compound & space group & system & theory & remark & result & lab value \\
\hline
monoclinic Na₄PbO₃ & Cc & - & PBEsol & - & electron effective mass m* 1.53 m_0 & - \\
AlB7N8 & Cm & +3% biaxial strain in the (001) plane, other dimensions held & CHGNet 0.3.0 (machine-learned potential) & - & strain energy 23.65 meV atom⁻¹; average in-plane stress (tensile positive) 18.67 GPa & - \\
hexagonal Laves phase HfCr₂ & - & - & r²SCAN & - & cell length a 5.019 angstrom; unit-cell edge length c 8.057 angstrom; calculated density 10.68 g/cm3; average nearest-neighbor distance 2.618 angstrom & a = 5.072, c = 8.226 Å (MgZn2 type (C14)), density 10.2 g/cm³ (C14) \\
tetragonal Zr₂GeSiO₈ & I-4 & +1.5% equibiaxial strain in (110) & rigid-ion Morse (force field) & - & strain energy 6.099 meV atom⁻¹; average in-plane stress (tensile positive) 6.254 GPa & - \\
MoReSe4 & - & sheet, +0.75% uniaxial strain along a shortest lattice vector & optB88-vdW & - & N(E) within ~0.2 eV of E_F 0.508 states/eV per atom & - \\
tungsten(IV) telluride (WTe₂) & - & 2D form & r²SCAN & without LO-TO splitting & highest optical phonon frequency at Γ 245 1/cm & - \\
indium(II) telluride (InTe) & - & 2D form & PBE & - & electron affinity (EA) 3.9 eV & - \\
orthorhombic Co₂Pd & Immm & -1.5% equibiaxial strain in (001) & PBEsol & - & cell length a 2.551 angstrom; lattice constant b 3.443 angstrom; unit-cell edge length c 8.039 angstrom; calculated density 10.55 g/cm3; average nearest-neighbor distance 2.463 angstrom; minimum distance from Pd to its nearest neighbors 2.551 angstrom & - \\
cubic double perovskite strontium chromium rhenium oxide & - & +3% equibiaxial strain in (111) & PBE & doubtful & atomic volume 13 Å3/atom & - \\
monoclinic TaPO & P2₁/c & - & MACE-MPA-0 (machine-learned potential) & doubtful: it relaxed to a cell whose proportions differ from the given one's by over 8% & atomic volume 14 Å3/atom & - \\
tetragonal iron difluoride (FeF₂) & P4₂/mnm & - & PBEsol & - & atomic volume 12 Å3/atom & volume 12.16 Å³/atom (diffraction) \\
orthorhombic Fe₄CdB₄Pb & Cmmm & at p = 4 GPa & PBE & - & distance from B to its farthest first-shell neighbor 1.779 angstrom; volume change -3.042 % & - \\
orthorhombic Sb₂Co₂Ga₂O₉ & Pbam & - & r²SCAN & - & magnetic moment 0.0 μB per atom & - \\
trigonal ZrHf₂S₄Se₂ & P3m1 & +1% biaxial strain in (0001), no Poisson relaxation & PET-MAD-S 1.6+D3(BJ) (machine-learned potential) & - & strain energy 2.299 meV atom⁻¹; average in-plane stress (tensile positive) 1.524 GPa & - \\
L12 PdAu3 & Pm-3m & +3% uniaxial strain along [001], other dimensions held & PBEsol & - & strain energy 8.954 meV atom⁻¹; uniaxial stress (tension positive) 5.667 GPa & - \\
rock salt lanthanum monophosphide & Fm-3m & - & r²SCAN & doubtful & N(E) within ~0.2 eV of E_F 0.063 states/eV per atom & - \\
tetragonal ordered Sn₀.₇₅Si₀.₂₅ & P-4m2 & -4.5% equibiaxial strain in (100) & PBE & - & atomic volume 30 Å3/atom & - \\
YIn2N3 & P-3m1 & - & PBE & - & calculated density 7.337 g/cm3; average nearest-neighbor distance 2.386 angstrom; cell length a 3.407 angstrom; unit-cell edge length c 8.116 angstrom; mean distance between the indium site and the 6 closest atoms 2.385 angstrom & - \\
rhombohedral Mg₆ZnO₇ & R-3m & +1% equibiaxial strain in (11-20) & PBE & - & harmonic mean of the directional hole effective masses 1.596 m_0; strain energy 1.936 meV atom⁻¹; average in-plane stress (tensile positive) 3.426 GPa & - \\
zinc telluride (ZnTe) & - & -1% equibiaxial strain in (111) & HSE06 & - & calculated E_gap 1.9 eV & unstrained ZnTe (F-43m): band gap 2.39 eV (2 K) \\
trigonal TiMo₄Cr₃N₈ & P3m1 & - & LDA & - & N(E) within ~0.4 eV of E_F 0.564 states/eV per atom & - \\
β-TaRu & - & - & PBE+rVV10L & - & N(E) within ~0.2 eV of E_F 1.540 states/eV per atom; average band velocity magnitude at E_F 3.373 10⁵ m/s & - \\
monoclinic Ho₂Co₃Ge₅ & C2/c & - & PBE & - & atomic volume 16 Å3/atom & - \\
LaAuCdCu & F-43m & at 6 GPa & PBEsol & - & N(E) within ~0.2 eV of E_F 0.842 states/eV per atom; average band velocity magnitude at E_F 4.692 10⁵ m/s & - \\
MgZnO2 & Pmn21 & -3% uniaxial strain along [010], other dimensions held & PBE & - & calculated E_gap 1.9 eV & Mg0.5Zn0.5O (alloy): band gap 4.5 eV (film) \\
tetragonal WPdSi & I4mm & - & PET-OMat-S (machine-learned potential) & without LO-TO splitting & highest optical phonon frequency at Γ 301 1/cm & - \\
orthorhombic ordered Sn₀.₂₅Si₀.₇₅O₂ & Immm & - & HSE06@PBE & - & calculated E_gap 5.6 eV & - \\
tetragonal TlGaBi₂ & P4/mmm & - & r²SCAN+SOC & - & N(E) within ~0.2 eV of E_F 0.462 states/eV per atom; average band velocity magnitude at E_F 5.687 10⁵ m/s & - \\
orthorhombic ordered Ge₀.₂₅Si₀.₇₅ & Imm2 & +0.5% equibiaxial strain in (010) & GFN1-xTB (tight binding) & - & calculated direct band gap 0.535 eV & - \\
CdPbO2 & P4mm & - & rev-vdW-DF2 & - & calculated density 8.183 g/cm3; average nearest-neighbor distance 2.266 angstrom; cell length a 4.261 angstrom; unit-cell edge length c 3.930 angstrom; mean distance between the lead site and the 4 closest atoms 2.407 angstrom & - \\
monoclinic Ir₂CoNi₅Si₈ & Pm & uniaxial [010] strain of -1% & PBE & - & calculated E_gap 0.0 eV & - \\
wurtzite cadmium(II) telluride & - & - & PBE0@PBE & - & calculated E_gap 2.2 eV & CdTe (P63mc): band gap 1.47 eV (film, UV-Vis absorption) \\